First-principles data

r2SCAN+rVV10 gives CoSeCl (space group C2/m) a total magnetic moment per atom of 0.0 Bohr magnetons per atom.

r2SCAN+U, with HSE06's ε∞ gives Sr2NiMoO6 (strontium nickel molybdate) (space group I4/m) a frequency of the highest optical mode at the Γ point (LO–TO splitting included) of 819 cm⁻¹ and a greatest of the three principal refractive indices of 2.18.

r2SCAN predicts that Th3LaSb4 (space group Cmmm) has a lowest principal resistivity ρ_min at 300 K (phonon scattering only) of 22.10 uOhm cm.

r2SCAN gives Cu2GeTe2Se (space group Imm2) a total magnetic moment per atom of 0.0 Bohr magnetons per atom.

full matrix elements in PBEsol, on HSE06's bands gives Mg2HgTe3 (space group Cc) an electron mobility μe (full matrix elements) of 450 cm²/(V s).

r2SCAN predicts that PdAuO2 (space group C2/m) has an E_f of -0.3 eV atom⁻¹.

perturbation theory (r2SCAN) predicts that GaInAg2Se4 (space group I-4) has an AMSET input high-frequency relative permittivity of 8.0.

r2SCAN+rVV10 gives AgCePO (space group R-3m) a total magnetic moment per atom of 0.0 Bohr magnetons per atom.

r2SCAN predicts that ZnMg2SeS2 (space group Cmc2_1) has a highest principal lattice thermal conductivity (LTC) at 300 K from an r2SCAN phonon BTE calculation of 12.93 W m⁻¹ K⁻¹.

r2SCAN+rVV10 gives Sb4O5Cl2 (space group P21/c) a cell volume per atom of 19 Å³/atom. When it is measured, the volume is 19.51 Å³/atom (293 K, diffraction).

r2SCAN gives a (310) slab of AlGa2N3 (space group Cmc2_1) a surface energy σ of 2.0 J/m2.

r2SCAN gives a (010) slab of EuSr2SbO6 (space group P2_1/c) a surface energy σ of 1.2 J/m2.